Calculated properties

TiTaCr4 (F-43m, cubic) by optB88-vdW => calculated energy band gap 0.0 eV
InGa5P3Sb3 (P3m1, trigonal), -1% biaxial strain in the (11-20) plane by r²SCAN+D3(BJ) => strain energy Es 2.254 meV atom⁻¹, avg. in-plane stress (+ = tension) -1.451 GPa
Sr2LuAsO6 (C2/m, monoclinic) by AM05 => atomic volume 13 Å³ per atom
Zn5Se4Te (I-4m2, tetragonal), -2% biaxial strain in the (100) plane by HSEsol => calculated energy band gap 2.0 eV
CsTlSiCl5Br (Imm2, orthorhombic) by PBEsol (remark: without LO-TO splitting) => maximum zone-center phonon frequency (no LO-TO splitting) 414 1/cm
ZrPtGe (F-43m), at 3 GPa by LDA => atomic volume 19 Å³ per atom [experiment: ZrPtGe (Pnma) at ambient pressure: volume = 16.91 Å³/atom (295 K, diffraction)]
Lu2B3C (Imm2) by PBEsol => ΔHf -0.7 eV/atom
Cu4Al3 (Immm, orthorhombic) by PET-OMat-S (machine-learned potential) => VRH shear modulus G 45.12 GPa, Young's modulus (Voigt–Reuss–Hill average) 120.0 GPa, Poisson's ratio (Voigt–Reuss–Hill average) 0.330, longitudinal wave velocity of the polycrystalline aggregate 5.423 km s⁻¹, transverse acoustic velocity vT in polycrystalline form 2.735 km s⁻¹, elastic-constant Debye temperature TD 386.5 K
perovskite KMgF3 (Pm-3m, cubic) by mBJ (remark: doubtful) => hole effective mass mh* harmonically averaged over directions 3.711 m₀
CdHgBi2As2 (Pm, monoclinic) by AM05 => average DOS within approximately ±0.2 eV of the Fermi level 0.397 states/eV per atom
orthorhombic Sb2Se3 (Pnma), -1% biaxial strain in the (010) plane by rVV10 => atomic volume 28 Å³ per atom [experiment: unstrained Sb2Se3 (Pnma): volume = 27.09 Å³/atom (diffraction)]
Ag2ZnGeTe4 (I-4, tetragonal) by MACE-MPA-0 (machine-learned potential) => atomic volume 32 Å³ per atom
Ta3AlC2 (P63/mmc, hexagonal), +1.5% uniaxial strain along [0001], other dimensions held by r2SCAN => average DOS within approximately ±0.4 eV of the Fermi level 0.168 states/eV per atom, strain energy Es 3.587 meV atom⁻¹, σ_uniaxial (tensile > 0) 5.799 GPa
RbTaF6 (Fm-3m), +3% uniaxial strain along [111] by HSE06 => calculated minimum direct band gap 8.805 eV
CsNbS2 (P-6m2, hexagonal) by MACE-MPA-0+D3(BJ) (machine-learned potential) => elastic stiffness c44 40.55 GPa, Poisson's ratio (Voigt–Reuss–Hill average) 0.264, longitudinal wave velocity of the polycrystalline aggregate 5.349 km s⁻¹, transverse acoustic velocity vT in polycrystalline form 3.027 km s⁻¹, elastic-constant Debye temperature TD 356.8 K
MgHg2Te3 (Cmc21, orthorhombic) by r2SCAN => CBM effective mass 0.07 m₀
IrAl2 (Immm) by PBEsol => ΔHf -0.7 eV/atom
TaRuAl (P-62m, hexagonal) by PBEsol (remark: without LO-TO splitting) => maximum zone-center phonon frequency (no LO-TO splitting) 359 1/cm
Sr3Cu2AgAs3 (R32) by PBEsol => atomic volume 23 Å³ per atom
AgCu8 (I4/mmm, tetragonal), +2.4% biaxial strain in the (001) plane, other dimensions held by HSE06 => calculated energy band gap 0.0 eV
BaLaNO (R3m, rhombohedral) by ωB97X => calculated energy band gap 6.7 eV
Cs3H2F (Immm) by r2SCAN => ΔHf -1.1 eV/atom
CsMgBr3 (P63/mmc, hexagonal) by r2SCAN => atomic volume 33 Å³ per atom
rock-salt GeSe (Fm-3m, cubic) by HISS => calculated minimum direct band gap 0.337 eV [experiment: GeSe (Pnma): smallest direct gap = 1.15 eV (single crystal, room-temperature absorption)]
Sc2TeS (P63/mmc, hexagonal), -1.2% biaxial strain in the (0001) plane by PBEsol => room-temperature resistivity 24 μΩ cm
CaCdGa3 (F222, orthorhombic) by HISS => average DOS within approximately ±0.4 eV of the Fermi level 0.184 states/eV per atom
trirutile ZnTa2O6 by PBEsol => εs 40 [experiment: ZnTa2O6 (Pbcn): static permittivity = 38 (ceramic, 298 K)]
MgCdZnTe3 (Imm2) by PBEsol (remark: doubtful) => mean electronic dielectric constant ε∞ 7.662, average lattice thermal conductivity at 300 K 4.933 W/mK, directionally averaged lattice thermal conductivity at 300 K without isotope scattering 5.043 W/mK, direction-averaged n(0) 2.768
Al3P2Sb (I-4m2), +1% uniaxial strain along [001] by r2SCAN => calculated minimum direct band gap 1.515 eV
CaZrP (P4/nmm, tetragonal) by PET-MAD-S 1.6 (machine-learned potential) => VRH shear modulus G 48.98 GPa, Young's modulus (Voigt–Reuss–Hill average) 121.4 GPa, elastic stiffness c11 130.5 GPa, elastic stiffness c12 67.95 GPa, elastic stiffness c13 40.81 GPa, elastic stiffness c33 138.6 GPa
BaIr2As2 (I4/mmm, tetragonal) by PBEsol => average DOS within approximately ±0.2 eV of the Fermi level 0.550 states/eV per atom, VRH shear modulus G 45.54 GPa, Young's modulus (Voigt–Reuss–Hill average) 118.0 GPa, elastic stiffness c11 199.7 GPa, elastic stiffness c12 86.92 GPa, elastic stiffness c13 59.11 GPa
Hf3ZrMo2N6 (P-6m2, hexagonal) by r2SCAN => average DOS within approximately ±0.4 eV of the Fermi level 0.498 states/eV per atom